First-principles data

BaLiB9O15 (space group R-3c); r2SCANh; average volume per atom 11.4 A^3/atom [lab value: volume 11.37 Å³/atom (293 K, diffraction)]
Sn3Ce (space group Pm-3m); DFT-LDA; effective isotropic shear modulus μ 39.4 GPa; isotropic Young's modulus 101 GPa; isotropic Poisson ratio ν 0.279; c11 114 GPa; c12 57.1 GPa; c13 57.1 GPa [lab value: Young's modulus 69 GPa (nanoindentation), C11 81 GPa]
Sc2Cu2Sr3O5S2 (space group I4/mmm); optB88-vdW; average volume per atom 15.4 A^3/atom [lab value: volume 15.42 Å³/atom (diffraction)]
francisite (BiCu3O8Se2Cl); DFT (PBEsol); Cu spin magnetic moment m_s 0.55 μ_B
cobalt monoboride (space group Pnma); HSE06 hybrid DFT; calculated minimum direct band gap 0.08 eV
zero-dimensional perovskite tetracesium lead hexabromide (space group R-3c); HSE06+D3 (remark: the highest polar mode's); zone-center TO phonon frequency 109 cm^-1
RbSb (space group P2_12_12_1); HSE06, corrected for spin-orbit coupling; E_f -0.49 eV/atom [lab value: formation enthalpy -100 kJ/mol (298.15 K, National Bureau of Standards selected value)]
gallium(III) chloride (space group C2/m); vdW-DF2; average volume per atom 30.8 A^3/atom [lab value: volume 29.31 Å³/atom (diffraction)]
Cu3Bi6S10I (space group Pnma); PBE0; lattice parameter a 17.612 Å; cell length b 4.001 Å; cell length c 27.513 Å [lab value: a = 17.476, b = 4.008, c = 27.391 Å (296 K, diffraction, on the paper's own axes)]
CaWO4 (space group I41/a); r2SCAN+D3; effective isotropic shear modulus μ 39.3 GPa; isotropic Young's modulus 103 GPa; isotropic Poisson ratio ν 0.306; c11 159 GPa; c12 71.3 GPa; c13 49.2 GPa [lab value: shear modulus 37 GPa, Young's modulus 96 GPa, Poisson's ratio 0.293 (tetragonal, 295 K, Hill average of single-crystal elastic constants), C11 143 GPa (single crystal, 293 K), C12 61 GPa (scheelite, single crystal, 298 K), C13 50.4 GPa (single crystal, 293 K)]
CdI2-type titanium ditelluride; HSE06+D3; lattice parameter a 3.688 Å; cell length c 6.238 Å [lab value: a = 3.764 Å (CdI2 type, X-ray diffraction)]
SnAg2BaS4 (space group I222), at the r2SCAN geometry; B3LYP; calculated minimum direct band gap 2.32 eV
Na2Zn3Se4O12 (space group C2/c); revPBE; average volume per atom 16.5 A^3/atom [lab value: volume 14.16 Å³/atom (293 K, diffraction)]
CsCl-type thallous chloride; rVV10; c33 48.6 GPa; c44 10.3 GPa; c66 10.3 GPa [lab value: C44 7.69 GPa (single crystal)]
beta-GeS2 (space group P21/c), on the r2SCAN+rVV10 structure; HSE06 hybrid DFT (remark: it relaxed far from the starting structure); calculated E_gap 3.47 eV [lab value: GeS2 (amorphous): optical gap 3.15 eV]
palladium iodate (space group Pbca), geometry optimized at the r²SCAN+rVV10 level; an optimally tuned hybrid with spin-orbit coupling; calculated E_gap 3.37 eV